Crystal  Space group  Case  Functional  Remark  Result  lab value
ordered GeS0.5Se1.5  P-3m1, #164  -  rVV10  -  volume 22.9 Å³/atom  -
RhCa3Sr  Pm-3m, #221  -  DFT-LDA  -  formation energy -0.20 eV per atom  -
OsNbAs  F-43m, #216  -  r2SCAN meta-GGA  -  formation energy -0.44 eV per atom  -
PdSe2Br6  P-1  at 3 GPa  HSE06+D3  doubtful: it relaxed to a cell whose proportions differ from the given one's by over 8%  volume 27.0 Å³/atom  -
Au3Cr  Pm-3m, #221  -  PBEsol+SOC  -  magnetization M 1.12 Bohr magnetons per atom  -
AlMo  Pmma, #51  -  rVV10  -  density of states N(E) averaged over approximately EF ± 0.2 eV 0.614 states/eV per atom; mean Fermi speed 5.106 10⁵ m/s  -
AuNi  Pm-3m  -  vdW-DF3-opt2  -  volume 13.8 Å³/atom  -
AuPdRuV  Pmmm, #47  -  PET-OMat-S (machine-learned potential)  -  volume 14.9 Å³/atom  -
SnSi3Ge6  Cm  at 4 GPa  DFT (PBEsol)  -  lowest q = 0 optical phonon frequency ν_opt (minus sign if imaginary) 55.27 1/cm  -
CdBaOPo  P6_3mc, #186  -  r2SCAN meta-GGA  without LO-TO splitting  highest Γ-point phonon frequency 492 1/cm  -
Rh2Y2Mg  Immm, #71  under 1.5 GPa pressure  optPBE-vdW  -  computed energy band gap 0.00 eV  -
ordered In0.8Ga0.2P0.4Sb0.6  R3m, #160  -  r2SCAN meta-GGA  -  lowest q = 0 optical phonon frequency ν_opt (minus sign if imaginary) 28.09 1/cm  -
ordered BaSe0.5S0.5  P4/mmm, #123  -  HSE06 hybrid DFT  -  a-axis lattice constant 4.615 Å; c-axis length 6.527 Å; calculated density 4.608 g/cm³; average nearest-neighbor distance 3.263 Å; average distance between S and its 6 nearest neighbours 3.263 Å  -
Ga2CuLiSe4  I-4, #82  -  r2SCAN+rVV10  -  formation energy -0.80 eV per atom  -
Mo4Ta  I4/m, #87  (001) biaxial strain, ε∥ = +3.6%, ε⊥ = 0  CHGNet 0.3.0 (machine-learned potential)  -  energy relative to the unstrained structure 59.03 meV/atom; mean in-plane stress (negative in compression) 14.12 GPa  -
In2PN  P3m1, #156  -  PET-MAD-S 1.6 (machine-learned potential)  -  formation energy -0.09 eV per atom  -
CaPdO3  P63mc  -  DSH  -  computed energy band gap 4.74 eV  -
ordered LiTlS0.5TeSe0.5  C2, #5  -  HSEsol  -  volume 28.3 Å³/atom  -
MgTe  R3m, #160  under 1 GPa pressure  DFT (PBEsol)  -  volume 32.5 Å³/atom  MgTe (P63mc) at ambient pressure: volume 33.00 Å³/atom (diffraction)
PbBa4Te5  I4/mmm, #139  -  rSCAN  doubtful: it includes the strain energy of another functional's geometry  formation energy -1.75 eV per atom  -
ordered Ge0.75Si0.25  P-4m2, #115  uniaxial strain ε = +1.5% along [001]  Tersoff (force field)  -  volume 22.1 Å³/atom  -
TiSiTa2C4  P2/m, #10  -  vdW-DF2  -  density of states N(E) averaged over approximately EF ± 0.2 eV 0.373 states/eV per atom  -
Ir9Fe2Cr  P-3m1, #164  -  PBEsol+DMFT  -  largest local d moment surviving at long times in the paramagnet 1.264 Bohr magnetons; maximum instantaneous local moment of a d shell 2.218 Bohr magnetons; quasiparticle mass renormalization 1.655  -
Cd3InAlS6  R3m  -  rVV10  -  lowest q = 0 optical phonon frequency ν_opt (minus sign if imaginary) 23.70 1/cm  -